Formula, Space group, Functional, Remark, Result, measured
double perovskite bismuth nickel manganese oxide, P21/c, PBEsol+DMFT at 600 K, -, magnetic-ion contribution to the states at the poorer edge of the DMFT gap (0 if there is no gap or a wide band sets it) 40 %, -
K2Sn2S5, C2/c, r2SCAN+rVV10, -, net spin moment 0.0 μB/atom, -
monoclinic NaSbI4, C2/m, r2SCAN+rVV10, -, net spin moment 0.0 μB/atom, -
tetragonal Sr2OTe(110) surface, P4/nmm, r²SCAN, -, surface energy γ 0.4 J/m^2, -
cubic InMn3C, Pm-3m, r²SCAN, the magnetic order is undecided, maximum local moment m_max 3.19 Bohr magnetons; J_s 0.00 T; absolute value of the spin polarization at E_F 0.00 %; ferromagnetic stabilization energy relative to the lowest competing magnetic order -1 meV per magnetic atom, -
monoclinic Cr3Te4, -, r²SCAN, -, ΔE_f -0.5 eV/atom, -
trigonal NiLi2O2, P-3m1, r2SCAN+U, -, average volume per atom 8 Å^3/atom, NiLi2O2 (Immm): volume 9.39 Å³/atom (diffraction)
tetragonal Mn4PrRbP4, P4/mmm, r²SCAN, -, calculated density 4.65 g/cm³; energy relative to competing phases 1 meV atom⁻¹; Fermi-level density of states 0.14 per eV per atom, -